When hexagonal Sn3Sb4 [#176] (at 1.5 GPa) is calculated with DFT-PBEsol (remark: doubtful: the cell's symmetry or starting geometry may have kept it from a lower structure), the cell length a is 10.29 Å, the c-axis lattice parameter is 4.171 Å, the ρ is 7.317 g cm⁻³, the mean nearest-neighbour distance is 3.092 Å, the shortest center-to-vertex distance in the Sn coordination polyhedron is 3.107 Å and the longest Sn bond length in the first coordination shell is 3.190 Å.
When tetragonal Nb2TiCN2 [#107] is calculated with DFT-PBE, the cell length a is 3.111 Å, the c-axis lattice parameter is 13.16 Å, the ρ is 7.136 g cm⁻³ and the mean nearest-neighbour distance is 2.154 Å.
When cubic WHfEuKO6 [#216] is calculated with DFT-PBEsol, the cell length a is 8.022 Å, the ρ is 8.355 g cm⁻³ and the mean nearest-neighbour distance is 2.137 Å.
When orthorhombic NbTaN2 [#44] (+1% uniaxial strain along [001]) is calculated with DFT-PBE, the cell length a is 2.944 Å, the b-axis length is 5.769 Å, the c-axis lattice parameter is 5.165 Å, the ρ is 11.43 g cm⁻³, the mean nearest-neighbour distance is 2.233 Å and the shortest center-to-vertex distance in the Nb coordination polyhedron is 2.235 Å.
We ran PBE+U on monoclinic Fe3MgSi2O8 [#12] and found that its cell length a is 10.44 Å, its b-axis length is 6.067 Å, its c-axis lattice parameter is 4.976 Å and its β angle of the conventional unit cell is 90.10 deg.
We ran DFT-PBEsol on tetragonal InPS4 [#82] (-3% uniaxial strain along [001]) and found that its cell length a is 5.722 Å, its c-axis lattice parameter is 8.688 Å, its ρ is 3.200 g cm⁻³, its mean nearest-neighbour distance is 2.128 Å, its shortest center-to-vertex distance in the P coordination polyhedron is 2.055 Å and its longest P bond length in the first coordination shell is 2.055 Å. When unstrained InPS4 (I-4) is measured, a = 5.6, c = 9.02 Å (structure determination). When unstrained InPS4 (tetragonal, I-4) is measured, the density is 3.177 g/cm³ (calculated from X-ray cell).
We ran DFT-PBE on tetragonal Al5CuMoW [#123] (+0.8% biaxial strain in the (001) plane) and found that its cell length a is 3.805 Å, its c-axis lattice parameter is 8.258 Å, its ρ is 6.643 g cm⁻³, its mean nearest-neighbour distance is 2.690 Å, its shortest center-to-vertex distance in the W coordination polyhedron is 2.690 Å and its longest W bond length in the first coordination shell is 2.739 Å.
When monoclinic GaIn7Te4Se4 [#6] is calculated with r2SCAN+D3(BJ), the cell length a is 7.168 Å, the b-axis length is 4.143 Å, the c-axis lattice parameter is 17.33 Å, the ρ is 5.485 g cm⁻³, the mean nearest-neighbour distance is 2.682 Å and the β angle of the conventional unit cell is 90.30 deg.
When rhombohedral CuAg3Cl2Br2 [#166] (at 1 GPa) is calculated with DFT-PBE, the cell length a is 3.904 Å, the c-axis lattice parameter is 39.20 Å, the ρ is 5.949 g cm⁻³ and the mean nearest-neighbour distance is 2.754 Å.
We ran PBE+D3(BJ) on t-tellurium (-2.4% biaxial strain in the (0001) plane) and found that its cell length a is 4.194 Å, its c-axis lattice parameter is 6.064 Å, its ρ is 6.880 g cm⁻³, its mean nearest-neighbour distance is 2.917 Å, its shortest center-to-vertex distance in the Te coordination polyhedron is 2.917 Å and its longest Te bond length in the first coordination shell is 2.917 Å. In experiments on unstrained Te (A8 (Se type), hexagonal, P3121), a = 4.457, c = 5.927 Å (298 K). In experiments on unstrained Te (hexagonal (trigonal symmetry), P3121), the density is 6.24 g/cm³ (298 K).
When monoclinic AlGaNP [#8] (-0.8% biaxial strain in the (001) plane) is calculated with DFT (r2SCAN), the cell length a is 12.90 Å, the b-axis length is 3.472 Å, the c-axis lattice parameter is 8.318 Å, the ρ is 3.936 g cm⁻³, the mean nearest-neighbour distance is 2.049 Å and the shortest center-to-vertex distance in the P coordination polyhedron is 2.222 Å.
When FePtPdNi [Pmmm] (at 4 GPa) is calculated with DFT-PBE, the cell length a is 3.647 Å, the b-axis length is 3.820 Å, the c-axis lattice parameter is 3.843 Å, the ρ is 12.90 g cm⁻³, the mean nearest-neighbour distance is 2.641 Å and the shortest center-to-vertex distance in the Ni coordination polyhedron is 2.641 Å.